Q: What does r²SCAN+rVV10 give for Y₂PI₂ (space group R-3m)?
A: The bulk modulus is 32 GPa.

In the lab, TiTe2 (P-3m1) shows a bulk modulus of 28.6 GPa (1T, CdI2-type trigonal, powder, high-pressure synchrotron XRD).
Q: What does r²SCAN+D4 give for CdI2-type TiTe₂?
A: The bulk modulus is 28 GPa.

Q: What does r²SCAN+rVV10 give for Y₃Pd₂ (space group R-3)?
A: The bulk modulus is 73 GPa.

Q: What does DFT-r2SCAN give for BaAu₂S₂ (space group I4₁/amd)?
A: The bulk modulus is 39 GPa.

Task: estimate the DFT-r2SCAN result for VB (space group Pnma).
Answer: bulk modulus 287 GPa

Task: estimate the r²SCAN+D4 result for VS2I2 (space group P-1).
Answer: bulk modulus 18 GPa

Q: What does DFT-r2SCAN give for HoFe₄Al₈ (space group I4/mmm)?
A: The bulk modulus is 120 GPa.

Task: estimate the DFT-r2SCAN result for Ti₃SnO (space group Pm-3m).
Answer: bulk modulus 136 GPa

Task: estimate the DFT-r2SCAN result for BaPt5Si2 (space group Immm).
Answer: bulk modulus 135 GPa

Q: What does r²SCAN+rVV10 give for SrPb₃S₄ (space group Cmmm)?
A: The bulk modulus is 59 GPa.

Task: estimate the DFT-r2SCAN result for ordered BeGe₀.₅Si₀.₅N₂ (space group I-4).
Answer: bulk modulus 223 GPa

When CuAu (alloy, Fm-3m) is measured, the bulk modulus is 163 GPa ((C11+2C12)/3 from measured elastic constants).
Task: estimate the r²SCAN+rVV10 result for L10 CuAu (space group P4/mmm).
Answer: bulk modulus 168 GPa

Task: estimate the r²SCAN+rVV10 result for Ba₃Te₄O₁₁ (space group P-1).
Answer: bulk modulus 38 GPa

Q: What does DFT-r2SCAN give for Ti₂VIn (space group Cmcm)?
A: The bulk modulus is 106 GPa.

Q: What does DFT-r2SCAN give for DyAl₃C₃ (space group P6₃/mmc)?
A: The bulk modulus is 169 GPa.

Task: estimate the DFT-PBEsol result for MgTi₅N₆ (space group C2/m).
Answer: bulk modulus 276 GPa

Task: estimate the r²SCAN+rVV10 result for Ge3F8 (space group P21/c).
Answer: bulk modulus 31 GPa

Q: What does r²SCAN+rVV10 give for ReCd7In16Ge8As32 (space group I-42m)?
A: The bulk modulus is 62 GPa.

Q: What does r²SCAN+rVV10 give for Co₂Ir (space group Cm)?
A: The bulk modulus is 269 GPa.

Q: What does DFT-r2SCAN give for CoAl₂ (space group Fd-3m)?
A: The bulk modulus is 144 GPa.

In experiments on LiNiPO4 (Pnma), the bulk modulus is 94 GPa (powder, synchrotron XRD in a diamond anvil cell to 39.7 GPa).
Task: estimate the r²SCAN+rVV10 result for LiNiPO₄ (space group Pnma).
Answer: bulk modulus 116 GPa

Task: estimate the DFT-r2SCAN result for RbTl₃O₅ (space group Pnma).
Answer: bulk modulus 61 GPa

Q: What does r²SCAN+rVV10 give for Pt₃Sb₄Se₂ (space group P31m)?
A: The bulk modulus is 68 GPa.

Task: estimate the r²SCAN+rVV10 result for Y₃C₂ (space group Fddd).
Answer: bulk modulus 83 GPa

Q: What does DFT-r2SCAN give for Ti₆In₂O (space group Fm-3m)?
A: The bulk modulus is 136 GPa.

Q: What does r²SCAN+rVV10 give for Ca₂CuAg (space group Amm2)?
A: The bulk modulus is 41 GPa.

Q: What does DFT-r2SCAN give for AgMoO₂(PO₄) (space group P2₁/c)?
A: The bulk modulus is 72 GPa.

Task: estimate the DFT-PBEsol result for Ta₂Al₄C₅ (space group R-3m).
Answer: bulk modulus 219 GPa

Q: What does DFT-r2SCAN give for CuMg₂InSe₄ (space group I-42m)?
A: The bulk modulus is 55 GPa.

Task: estimate the DFT-r2SCAN result for Sc4Se3S (space group Cmmm).
Answer: bulk modulus 91 GPa

Task: estimate the DFT-r2SCAN result for BiAs₃ (space group R-3m).
Answer: bulk modulus 32 GPa

Q: What does DFT-r2SCAN give for NaGe₂N₃ (space group Cmc2₁)?
A: The bulk modulus is 149 GPa.